First-principles data

beta-quartz silica / non-SCC DFTB (tight binding) / volume: 13.0 Å³ per atom [experiment: volume = 13.23 Å³/atom (diffraction)]
MoWS<sub>2</sub>Se<sub>2</sub> (P3m1) / LDA / mean electronic relative permittivity: 13.11 / long-wavelength refractive index (mean over directions): 3.621
Al<sub>2</sub>CoMo (P4/mmm) / PBEsol / mean Fermi velocity: 3.922 10⁵ m/s
cubic cesium lead fluoride (Pm-3m) / PBE (remark: doubtful) / lowest optical phonon at the zone centre (negative if imaginary): 50.82 cm⁻¹
Mo<sub>2</sub>WS<sub>6</sub>, two-dimensional crystal, +3.6% in-plane biaxial strain / TPSS / hole mass (harmonic mean over directions): 1.817 m_e
Al<sub>2</sub>GaAs<sub>3</sub> (Imm2) / PBEsol / hole mass (harmonic mean over directions): 0.183 m_e
SiSn (Pmma) / PBE (remark: without LO-TO splitting) / top optical phonon: 382 cm⁻¹
CdPdLu<sub>4</sub> (F-43m), with the lattice vectors of Lu<sub>4</sub>NiCd / WC / computed band gap: 0.00 eV
AlBAs<sub>2</sub> (P-3m1) / PBE+D3(BJ) / density: 4.474 g/cm³ / mean distance to the nearest neighbour: 2.171 Å / lattice constant a: 3.405 Å / mean distance from the As site to its 3 nearest neighbours: 2.257 Å
ZnHgSSe (R3m), biaxial ε<sub>∥</sub> = +3%, (0001) plane / CHGNet 0.3.0 (machine-learned potential) (remark: without LO-TO splitting) / top optical phonon: 201 cm⁻¹
ZrNb3Si2Ge2 (Pmm2), -1.6% biaxial strain in the (001) plane / PBEsol (remark: doubtful) / energy relative to the unstrained cell: 9.325 meV/atom
sinoite (disilicon dinitride oxide), biaxial ε<sub>∥</sub> = -2%, (001) plane / LDA / volume: 11.3 Å³ per atom [experiment: unstrained Si2N2O (Cmc21): volume = 11.82 Å³/atom (diffraction)]
Rb2LiLuCl6 (R-3m) / LDA / volume: 24.7 Å³ per atom
Zr<sub>2</sub>CaSrO<sub>6</sub> (I-42m), under uniaxial strain of -1% in the [001] direction / SevenNet-l3i5 (machine-learned potential) / volume: 13.9 Å³ per atom
Li<sub>2</sub>ClBr (Amm2) / r2SCAN / computed smallest direct gap: 5.478 eV
CuRh<sub>4</sub>Ta<sub>2</sub>Ti<sub>3</sub> (P4mm) / LDA / density of states within about 0.2 eV of the Fermi level: 1.032 states/eV per atom